Na3SbSeS3 (R3m), Ti substituting for Sb, 1 in 4 / r2SCAN+rVV10 / theoretical widest gap near the Fermi level: 2.050 eV / theoretical gap between filled and empty levels: 0.000 eV
MoWS₂Se₂ (P3m1) / optB88-vdW / theoretical widest gap near the Fermi level: 0.727 eV / theoretical gap between filled and empty levels: 0.727 eV [expt.: MoWS2Se2 (alloy, P63/mmc): optical gap = 1.74 eV (nanostructure, UV-Vis absorbance)]
Al₂GaIn₃N₆ (P3m1), substitutional Zn on the In site (site 3 of 3), 1/9 substitution / HSE06 / theoretical widest gap near the Fermi level: 1.326 eV / theoretical gap between filled and empty levels: 0.000 eV
ordered CdS₀.₅Se₀.₅ (P3m1), neutral vacant S site, 36 atoms/cell / HSE06@PBE / theoretical widest gap near the Fermi level: 2.179 eV / theoretical gap between filled and empty levels: 2.179 eV
kesterite CZTSe (I4̄), substitutional Pb on the Sn site, 1/4 substitution / LDA / theoretical widest gap near the Fermi level: 0.482 eV / theoretical gap between filled and empty levels: 0.000 eV [expt.: undoped Cu2ZnSnSe4 (I-4): band gap = 1.0 eV (direct)]
cadmoselite (cadmium selenide) / PBE0@PBE / theoretical widest gap near the Fermi level: 2.245 eV / theoretical gap between filled and empty levels: 2.245 eV [expt.: band gap = 1.8 eV (0 K)]
Sn₂CdO₃ (C2/m), substitutional F on the O site (next to 1 Cd and 3 Sn), 1/18 substitution / r2SCAN+rVV10 / theoretical widest gap near the Fermi level: 1.341 eV / theoretical gap between filled and empty levels: 0.000 eV
AlN (F-43m), neutral Al vacancy, 54-atom cell / r2SCAN / theoretical widest gap near the Fermi level: 2.142 eV / theoretical gap between filled and empty levels: 0.297 eV [expt.: undoped AlN (zinc blende, F-43m): band gap = 5.34 eV (indirect)]
ordered AlP₀.₅As₀.₅ (R3m), neutral P-on-As antisite, 52 atoms/cell / PBE0@PBE / theoretical widest gap near the Fermi level: 2.956 eV / theoretical gap between filled and empty levels: 2.956 eV
ZnSiO3 (Imm2), N substituting for O (site 4 of 4), 16.7% N / PBEsol0 (remark: doubtful) / theoretical widest gap near the Fermi level: 2.572 eV
GeSi₂N₄ (I4̄2d), neutral native Si interstitial, 28 atoms/cell / HSE06@PBE (remark: doubtful) / theoretical widest gap near the Fermi level: 1.505 eV
MgZnO2 (R-3m) / PBE0@PBE / theoretical widest gap near the Fermi level: 5.203 eV / theoretical gap between filled and empty levels: 5.203 eV [expt.: Mg0.5Zn0.5O (alloy): band gap = 4.5 eV (film, metastable solid solution)]